DFT results

| crystal | space group | system | method | remark | result | measured |
|---|---|---|---|---|---|---|
| tetragonal GeS2 | P42/nmc, no. 137 | temperature: 300 | HSE06+D3 | - | κ_ph at 300 K along the most thermally conductive direction, from the BTE at the HSE06 level 36.86 W/mK; HSE06-BTE average κ_lat at 300 K with no isotope scattering 26.69 W/mK; fraction of the scattering of heat-carrying phonons arising from four-phonon (4ph) processes in an HSE06 Boltzmann transport calculation at 300 K 10.0 %; thermal-conductivity-weighted median phonon mean free path at 300 K from HSE06 BTE calculations 52.5 nm; κ_ph(300 K) along a from HSE06 Boltzmann transport calculations 36.86 W/mK; κ_L along b at 300 K (BTE, HSE06) 36.86 W/mK | - |
| monoclinic Ac2O2(O2) | C2/m, no. 12 | temperature: 300 | HSE06 | - | κ_ph at 300 K along the most thermally conductive direction, from the BTE at the HSE06 level 9.45 W/mK; HSE06-BTE average κ_lat at 300 K with no isotope scattering 8.06 W/mK; fraction of the scattering of heat-carrying phonons arising from four-phonon (4ph) processes in an HSE06 Boltzmann transport calculation at 300 K 6.5 %; thermal-conductivity-weighted median phonon mean free path at 300 K from HSE06 BTE calculations 36.8 nm; κ_ph(300 K) along a from HSE06 Boltzmann transport calculations 9.16 W/mK; κ_L along b at 300 K (BTE, HSE06) 8.72 W/mK | - |
| rhombohedral Na2InHf2O2N3 | R-3m, no. 166 | temperature: 300 | HSE06 | - | κ_ph at 300 K along the most thermally conductive direction, from the BTE at the HSE06 level 16.39 W/mK; HSE06-BTE average κ_lat at 300 K with no isotope scattering 11.90 W/mK; fraction of the scattering of heat-carrying phonons arising from four-phonon (4ph) processes in an HSE06 Boltzmann transport calculation at 300 K 8.6 %; thermal-conductivity-weighted median phonon mean free path at 300 K from HSE06 BTE calculations 23.0 nm; κ_ph(300 K) along a from HSE06 Boltzmann transport calculations 16.39 W/mK; κ_L along b at 300 K (BTE, HSE06) 16.39 W/mK | - |
| cubic KTaO3 | - | temperature: 300 | HSE06 | - | κ_ph at 300 K along the most thermally conductive direction, from the BTE at the HSE06 level 6.43 W/mK; HSE06-BTE average κ_lat at 300 K with no isotope scattering 6.46 W/mK; fraction of the scattering of heat-carrying phonons arising from four-phonon (4ph) processes in an HSE06 Boltzmann transport calculation at 300 K 31.8 %; thermal-conductivity-weighted median phonon mean free path at 300 K from HSE06 BTE calculations 3.5 nm; κ_ph(300 K) along a from HSE06 Boltzmann transport calculations 6.43 W/mK; κ_L along b at 300 K (BTE, HSE06) 6.43 W/mK | thermal conductivity 13.1 W/(m K) (300 K) |
| AlWO4 | C2/m | temperature: 300 | HSE06 | - | κ_ph at 300 K along the most thermally conductive direction, from the BTE at the HSE06 level 44.98 W/mK; HSE06-BTE average κ_lat at 300 K with no isotope scattering 32.66 W/mK; fraction of the scattering of heat-carrying phonons arising from four-phonon (4ph) processes in an HSE06 Boltzmann transport calculation at 300 K 2.6 %; thermal-conductivity-weighted median phonon mean free path at 300 K from HSE06 BTE calculations 72.3 nm; κ_ph(300 K) along a from HSE06 Boltzmann transport calculations 24.86 W/mK; κ_L along b at 300 K (BTE, HSE06) 44.98 W/mK | - |
| orthorhombic AlGe | Pbca, no. 61 | temperature: 300 | HSE06 | k-mesh untested | κ_ph at 300 K along the most thermally conductive direction, from the BTE at the HSE06 level 7.30 W/mK; HSE06-BTE average κ_lat at 300 K with no isotope scattering 6.57 W/mK; κ_ph(300 K) along a from HSE06 Boltzmann transport calculations 7.30 W/mK; κ_L along b at 300 K (BTE, HSE06) 6.90 W/mK; BTE-predicted c-direction phonon thermal conductivity κ_ph at 300 K in HSE06 5.15 W/mK | - |
| rhombohedral Cs4Sr4(AsO3)3(BO3) | R3, no. 146 | temperature: 300 | HSE06 | - | κ_ph at 300 K along the most thermally conductive direction, from the BTE at the HSE06 level 0.52 W/mK; HSE06-BTE average κ_lat at 300 K with no isotope scattering 0.51 W/mK; fraction of the scattering of heat-carrying phonons arising from four-phonon (4ph) processes in an HSE06 Boltzmann transport calculation at 300 K 25.0 %; thermal-conductivity-weighted median phonon mean free path at 300 K from HSE06 BTE calculations 16.1 nm; κ_ph(300 K) along a from HSE06 Boltzmann transport calculations 0.52 W/mK; κ_L along b at 300 K (BTE, HSE06) 0.52 W/mK | - |
| tetragonal Ag2CuTaS4 | P-42m, no. 111 | temperature: 300 | HSE06 | - | κ_ph at 300 K along the most thermally conductive direction, from the BTE at the HSE06 level 3.54 W/mK; HSE06-BTE average κ_lat at 300 K with no isotope scattering 2.89 W/mK; fraction of the scattering of heat-carrying phonons arising from four-phonon (4ph) processes in an HSE06 Boltzmann transport calculation at 300 K 25.1 %; thermal-conductivity-weighted median phonon mean free path at 300 K from HSE06 BTE calculations 108.1 nm; κ_ph(300 K) along a from HSE06 Boltzmann transport calculations 2.55 W/mK; κ_L along b at 300 K (BTE, HSE06) 2.55 W/mK | - |
| cubic BN | F-43m, no. 216 | temperature: 300, grain: 20 | HSE06 | - | κ_ph at 300 K along the most thermally conductive direction, from the BTE at the HSE06 level 971.28 W/mK; HSE06-BTE average κ_lat at 300 K with no isotope scattering 2142.22 W/mK; fraction of the scattering of heat-carrying phonons arising from four-phonon (4ph) processes in an HSE06 Boltzmann transport calculation at 300 K 0.5 %; thermal-conductivity-weighted median phonon mean free path at 300 K from HSE06 BTE calculations 383.3 nm; κ_ph(300 K) along a from HSE06 Boltzmann transport calculations 971.28 W/mK; κ_L along b at 300 K (BTE, HSE06) 971.28 W/mK | thermal conductivity 6 W/(cm K) (cubic, 300 K) |
| K6MgCl8 | Fm-3m | temperature: 300 | HSE06 | - | κ_ph at 300 K along the most thermally conductive direction, from the BTE at the HSE06 level 0.96 W/mK; HSE06-BTE average κ_lat at 300 K with no isotope scattering 0.96 W/mK; fraction of the scattering of heat-carrying phonons arising from four-phonon (4ph) processes in an HSE06 Boltzmann transport calculation at 300 K 13.1 %; thermal-conductivity-weighted median phonon mean free path at 300 K from HSE06 BTE calculations 7.8 nm; κ_ph(300 K) along a from HSE06 Boltzmann transport calculations 0.96 W/mK; κ_L along b at 300 K (BTE, HSE06) 0.96 W/mK | - |
| orthorhombic CrVO4 | Cmcm | temperature: 300 | HSE06 | without scattering by spins | κ_ph at 300 K along the most thermally conductive direction, from the BTE at the HSE06 level 30.33 W/mK; HSE06-BTE average κ_lat at 300 K with no isotope scattering 28.74 W/mK; κ_ph(300 K) along a from HSE06 Boltzmann transport calculations 30.33 W/mK; κ_L along b at 300 K (BTE, HSE06) 27.11 W/mK; BTE-predicted c-direction phonon thermal conductivity κ_ph at 300 K in HSE06 28.32 W/mK | - |
| rhombohedral CaHf5TiTaCo7Sb7As | R3m, no. 160 | temperature: 300 | HSE06 | k-mesh untested | κ_ph at 300 K along the most thermally conductive direction, from the BTE at the HSE06 level 10.28 W/mK; HSE06-BTE average κ_lat at 300 K with no isotope scattering 7.84 W/mK; κ_ph(300 K) along a from HSE06 Boltzmann transport calculations 10.28 W/mK; κ_L along b at 300 K (BTE, HSE06) 10.28 W/mK; BTE-predicted c-direction phonon thermal conductivity κ_ph at 300 K in HSE06 2.81 W/mK | - |
| trigonal KGa3Al2SnP6 | P3m1, no. 156 | - | HSE06 | - | κ_ph at 300 K along the most thermally conductive direction, from the BTE at the HSE06 level 17.89 W/mK | - |
| γ-Ni2SiO4 | - | temperature: 300 | HSE06 | without scattering by spins | κ_ph at 300 K along the most thermally conductive direction, from the BTE at the HSE06 level 25.95 W/mK; HSE06-BTE average κ_lat at 300 K with no isotope scattering 26.59 W/mK; κ_ph(300 K) along a from HSE06 Boltzmann transport calculations 25.95 W/mK; κ_L along b at 300 K (BTE, HSE06) 25.95 W/mK; BTE-predicted c-direction phonon thermal conductivity κ_ph at 300 K in HSE06 25.95 W/mK | - |
| triclinic CuNb3O8 | P-1, no. 2 | temperature: 300 | HSE06 | - | κ_ph at 300 K along the most thermally conductive direction, from the BTE at the HSE06 level 9.22 W/mK; HSE06-BTE average κ_lat at 300 K with no isotope scattering 6.57 W/mK; fraction of the scattering of heat-carrying phonons arising from four-phonon (4ph) processes in an HSE06 Boltzmann transport calculation at 300 K 9.0 %; thermal-conductivity-weighted median phonon mean free path at 300 K from HSE06 BTE calculations 16.0 nm; κ_ph(300 K) along a from HSE06 Boltzmann transport calculations 7.74 W/mK; κ_L along b at 300 K (BTE, HSE06) 8.70 W/mK | - |
| monoclinic BaCu2O4 | C2/m, no. 12 | temperature: 300 | HSE06 | - | κ_ph at 300 K along the most thermally conductive direction, from the BTE at the HSE06 level 23.71 W/mK; HSE06-BTE average κ_lat at 300 K with no isotope scattering 9.33 W/mK; fraction of the scattering of heat-carrying phonons arising from four-phonon (4ph) processes in an HSE06 Boltzmann transport calculation at 300 K 15.4 %; thermal-conductivity-weighted median phonon mean free path at 300 K from HSE06 BTE calculations 12.0 nm; κ_ph(300 K) along a from HSE06 Boltzmann transport calculations 1.49 W/mK; κ_L along b at 300 K (BTE, HSE06) 23.71 W/mK | - |